cadmium zinc titanium oxide (CdZnTi2O6) (space group R3, #146); PW91; computed minimum direct band gap: 3.143 eV
titanium germanide (TiGe) (space group F-43m, #216); optB88-vdW; volume: 25.1 Å³ per atom
SnSi3C4 (space group P3m1, #156); DFT-PBEsol; lowest ω_opt(Γ) (< 0 if imaginary): 111.1 1/cm
lithium bismuth sulfide (Li3BiS3) (space group R3c, #161), pressurized to 20 GPa; HSE03; computed minimum direct band gap: 2.716 eV
In2AlGaSe6 (space group Cm); DFT-PBE; volume: 25.4 Å³ per atom
sodium lanthanum zirconium oxide (NaLaZr2O6) (space group I-42m, #121); BLYP (remark: doubtful); electron effective mass: 1.21 m0
beta-nickel sulphide; optB86b-vdW; density of states within about 0.2 eV of the Fermi energy: 0.507 states/eV per atom
gold indium oxide (AuInO2) (space group P63/mmc, #194), [11-20] axis strained uniaxially by -2.4%; DFT-PBEsol; unit-cell edge length c: 12.41 Å; calculated density: 9.839 g/cm^3; mean nearest-neighbor separation: 2.070 Å; distance from oxygen to the closest atom in its first coordination shell: 2.038 Å; maximum distance from O to its first-shell neighbors: 2.191 Å; average lateral strain: 0.669 %
W3Hf2Si10 (space group C2/m); PET-OMat-S (machine-learned potential); lowest ω_opt(Γ) (< 0 if imaginary): 73.60 1/cm
In3GaP4 (space group P-43m), -3% uniaxial strain along [111], other dimensions held; PBE0@PBE; computed E_gap: 2.34 eV; vs measured: In0.75Ga0.25P (P63mc): band gap 1.6 eV (nanostructure, 10 K, photoluminescence assigned to band-to-band emission)
calcium zirconium tin oxide (Ca3ZrSn2O9) (space group Cmmm, #65), at the lattice parameters of Pb3ZrSn2O9; r2SCAN+rVV10; computed E_gap: 3.05 eV
barium titanium vanadium oxide (BaTiV2O8) (space group I-4m2, #119); SevenNet-l3i5 (machine-learned potential); lowest ω_opt(Γ) (< 0 if imaginary): -248.7 1/cm
TaSbO5 (space group Pm, #6), [010] axis strained uniaxially by +2.4%; DFT-PBE; strain energy E_s: 13.37 meV atom⁻¹; σ (uniaxial, tension positive): 13.06 GPa
gallium aluminum arsenide (Ga2AlAs3) (space group I-4m2, #119), +2% (001) biaxial strain; DFT-r2SCAN; computed E_gap: 1.07 eV
hafnium tin selenide (HfSn3Se8) (space group Cmmm, #65); DFT-PBEsol; density of states within about 0.4 eV of the Fermi energy: 0.362 states/eV per atom
CaTi2S4 (space group Fd-3m); DFT (LDA) (remark: doubtful: it includes the strain energy of another functional's geometry); ΔE relative to P2/m: 237.8 meV atom⁻¹